1. orthorhombic Li2InBS4 [Ama2]: PET-MAD-S 1.6 (machine-learned potential) cell volume per atom 18.9 Å³ per atom
2. tetragonal MgCuZn2Se4 [I-42m], under uniaxial strain of -1% in the [100] direction: r²SCAN cell volume per atom 23.0 Å³ per atom
3. tetragonal Ni5Au [P4/mmm]: GGA-PBEsol cell volume per atom 11.6 Å³ per atom
4. CrMn3Ni2 [Amm2]: MEAM (force field) cell volume per atom 11.9 Å³ per atom
5. Ba3LiMg4 [P4/mmm]: r²SCAN cell volume per atom 36.6 Å³ per atom
6. MgCd2Hg2Te5 [Imm2], +3% biaxial strain in the (001) plane: GGA-PBEsol cell volume per atom 34.7 Å³ per atom
7. orthorhombic AgTeS2 [Pmn21]: GGA-PBEsol cell volume per atom 23.1 Å³ per atom
8. orthorhombic CIN [Pmmn]: HSE06+D3 cell volume per atom 29.0 Å³ per atom
9. Ru3Rh2Co2 [C2/m]: MACE-MPA-0 (machine-learned potential) cell volume per atom 13.3 Å³ per atom
10. cubic tellurium [Pm-3m], P = 1.5 GPa: GGA-PBEsol cell volume per atom 30.5 Å³ per atom; vs measured: Te (P3121) at ambient pressure: volume 33.99 Å³/atom (diffraction)
11. tetragonal KAlSiO4 [I-4], -1.5% isotropic strain within the (001) plane: GGA-PBEsol cell volume per atom 15.2 Å³ per atom; vs measured: unstrained KAlSiO4 (P63): volume 14.35 Å³/atom (diffraction)
12. orthorhombic Fe4Ni3Pt2 [Imm2]: r²SCAN cell volume per atom 12.5 Å³ per atom
13. KNbO3 [P4mm], +1% biaxial strain in the (110) plane: HSE cell volume per atom 13.1 Å³ per atom; vs measured: unstrained KNbO3 (P4mm): volume 12.98 Å³/atom (diffraction)
14. Ca2Ni3Ga [R-3m]: HSE cell volume per atom 16.3 Å³ per atom
15. rhombohedral In2Al5P5Sb2 [R3m]: PET-OMat-S (machine-learned potential) cell volume per atom 24.9 Å³ per atom
16. GeSi2 [P-3m1], -2.4% biaxial strain in the (0001) plane: r²SCAN cell volume per atom 20.1 Å³ per atom
17. tetragonal SrAu2Sn2 [P4/nmm]: LDA cell volume per atom 24.2 Å³ per atom
18. monoclinic TaZnCd2In3 [C2/m]: HSE cell volume per atom 21.9 Å³ per atom
19. C9H11ClN2O [P-1], at 1.5 GPa: PET-OMAD-S+D3(BJ) (machine-learned potential) cell volume per atom 8.6 Å³ per atom; vs measured: C9H11ClN2O (P-1) at ambient pressure: volume 10.41 Å³/atom (293 K, diffraction)
20. orthorhombic Na3NbSe2Te2 [Fmm2]: HSE cell volume per atom 29.6 Å³ per atom
21. 8H-silicon carbide [P63mc]: GFN1-xTB (tight binding) cell volume per atom 11.3 Å³ per atom; vs measured: volume 10.34 Å³/atom (8-layer polytype, diffraction)
22. AuPd5Sn6 [P-3m1]: GGA-PBEsol cell volume per atom 20.1 Å³ per atom
23. orthorhombic Ni4P2O9 [Pnma]: MACE-MPA-0 (machine-learned potential) cell volume per atom 11.8 Å³ per atom
24. hexagonal CaAs [P-62m], under uniaxial strain of +1% in the [0001] direction: GGA-PBEsol cell volume per atom 25.7 Å³ per atom; vs measured: unstrained CaAs (P-62m): volume 26.39 Å³/atom (diffraction)
25. orthorhombic VRh [Cmmm]: GGA-PBEsol cell volume per atom 13.2 Å³ per atom; vs measured: VRh (P4/mmm): volume 13.58 Å³/atom (diffraction)
26. Ta4NbFe [C2/m]: HSE cell volume per atom 17.1 Å³ per atom
27. trigonal CaRh2O6 [P-31m]: GGA-PBEsol (remark: doubtful) cell volume per atom 12.4 Å³ per atom
28. Cs4HgP2 [R-3m]: vdW-DF-cx cell volume per atom 41.0 Å³ per atom
29. tetragonal BaMgMnO4 [I4mm]: PET-OMat-S (machine-learned potential) cell volume per atom 14.2 Å³ per atom
30. La5Ag4Sn [P4/mmm]: GGA-PBEsol cell volume per atom 26.9 Å³ per atom
31. monoclinic Ni3AgSn2Sb [Cm], P = 12 GPa: GGA-PBEsol cell volume per atom 15.5 Å³ per atom
32. Si5Ge4Sn [Imm2], at 4 GPa: GAM cell volume per atom 22.0 Å³ per atom